Simulation summary

Calculations on BiBa$_{2}$NbO$_{6}$ (P4/mmm) (on the lattice of YBa2NbO6) with DFT-HSE06 yield a calculated band gap E$_{g}$ of 0.00 eV. In the lab, BiBa2NbO6 (double perovskite, R-3) shows a band gap of 2.8 eV (film, 300 K, UV-vis-NIR absorption).

Calculations on AlIn$_{2}$GaN$_{2}$As$_{2}$ (P2) with DFT-PBE yield a lattice parameter a of 5.308 Å, a unit-cell edge length b of 5.350 Å, a c lattice constant of 5.398 Å, a D$_{calc}$ of 5.461 g/cc, a mean NN distance of 2.183 Å and a ∠(a, c) of the conventional cell of 90.85 degrees.

Calculations on RbLiF$_{2}$ (C2/c) (+2.4% uniaxial strain along [100], other dimensions held) with HSE06@PBE yield a calculated band gap E$_{g}$ of 8.51 eV.

With WC, we obtain for HgPbSTe (R3m) an electronic density of states near the Fermi level (within about 0.2 eV) of 0.245 states/eV per atom and a ⟨v$_{F}$⟩ of 4.954 10⁵ m/s.

Calculations on RuRhCo2 (Cm) (+2% biaxial strain in the (010) plane) with DFT-PBE (remark: doubtful) yield a strain-induced change in total energy of 12.00 meV/atom.

With DFT-PBEsol, we obtain for NiAuSn8 (C222) an electronic density of states near the Fermi level (within about 0.2 eV) of 0.390 states/eV per atom.

Calculations on Sr$_{3}$ReH$_{7}$ (P6$_{3}$/mmc) with AM05 yield a direction-averaged hole mass m$_{h}$ (harmonic mean) of 2.185 m₀.

With DFT-PBEsol, we obtain for PtNi$_{5}$Si$_{3}$ (Amm2) a ΔH$_{f}$ of -0.59 eV/atom.